O9Pb3Ti2Zr (Pmm2), under biaxial strain of +2% in the (100) plane by r²SCAN (remark: doubtful) → m_h* (harmonic average over directions) 0.562 m_0
tetragonal lanthanum carbide, pressure: 6 GPa by GGA-PBE → density of states within about 0.2 eV of the Fermi energy 0.326 states/eV per atom, average electron speed at the Fermi level 7.458 10⁵ m/s, Drude plasma energy ħω_p averaged over directions 5.858 eV, bare in-plane plasma frequency ω_p,ab 5.418 eV, c-axis Drude plasma frequency 6.652 eV, directionally averaged resistivity–mean free path product 12.02 10⁻¹⁶ Ω m²
indium mononitride (P-6m2) by GGA-PBE → V/N 13.6 Å³/atom; vs observed: InN (P63mc): volume 15.39 Å³/atom (diffraction)
KLaO6Ru2 (I-42m), under biaxial strain of +1.5% in the (001) plane by HSE → computed bandgap 0.00 eV
rhombohedral bismuth iron oxide by GGA-PBE → largest atomic spin magnetic moment 3.701 Bohr magnetons; vs observed: ordered moment 3.9 μB (for Fe, give or take 0.2, including the spin that spreads onto neighbouring oxygen, at 5 K, by inelastic neutron scattering, on a single crystal)
Ru2Ir3Si10 (I4/mmm) by LDA → density of states within about 0.4 eV of the Fermi energy 0.459 states/eV per atom
In3PSb2 (I4/mmm) by AM05 → density of states within about 0.2 eV of the Fermi energy 0.610 states/eV per atom
Al4Cu2NiPt (Pmmm) by LDA (VWN) → computed bandgap 0.00 eV
Cd4HfO8Sn (P2/m) by SevenNet-l3i5 (machine-learned potential) → V/N 13.3 Å³/atom
Ga2SiTe (P3m1), under biaxial strain of +1% in the (0001) plane by PBE+D3(BJ) → V/N 26.3 Å³/atom
Ni3In3Sn2 (Pm) by PET-OMat-S (machine-learned potential) → lowest zone-center optical phonon frequency (negative if imaginary) 53.38 cm-1
GeO4Zr (P2_1/m), +2% strain along [010], no Poisson relaxation by HSE06@PBE → computed E_g^dir 5.810 eV
Cd3MgS3Se (R3m) by PET-OMat-S (machine-learned potential) (remark: without LO-TO splitting) → top zone-centre optical mode 342 cm-1
Al2Mg3N4 (C2/c) by PBE+D3(BJ) → V/N 10.7 Å³/atom
F3O4Pb3V (R3) by PBE+U → V/N 20.9 Å³/atom
O6SnTe2 (Pa-3) by MACE-MPA-0 (machine-learned potential) → V/N 18.3 Å³/atom
GeS6Sn2, freestanding sheet by HSE → computed bandgap 2.09 eV
half-Heusler MnPtSn (F-43m), (111) in-plane biaxial strain of +2%, no out-of-plane cell relaxation by GGA-PBEsol → magnetic moment per atom 1.22 μ_B/atom; vs observed: unstrained MnPtSn (C1b, F-43m): saturation moment per atom 1.17 μB
Pt3Al4 (C2/m) by GGA-PBE → density of states within about 0.2 eV of the Fermi energy 0.387 states/eV per atom
C15 Bi2K, under biaxial strain of +1.2% in the (001) plane by GGA-PBEsol (remark: doubtful: the k-mesh, or the interpolation on it, may be too coarse) → V/N 35.2 Å³/atom
demicheleite-(Br) (bismuth thiobromide) by PBE+D3(BJ) → computed bandgap 1.90 eV; vs observed: band gap 1.95 eV (experimental value quoted from Springer Materials)
AgCuCl2 (P4/mmm) by SevenNet-l3i5 (machine-learned potential) → compression modulus 52 GPa
ordered PbSe0.25Te0.75 (P4/mmm) by GGA-PBEsol → V/N 32.3 Å³/atom
GeHfO8Si2 (Imm2) by SevenNet-l3i5+D3(BJ) (machine-learned potential) (remark: without LO-TO splitting) → top zone-centre optical mode 908 cm-1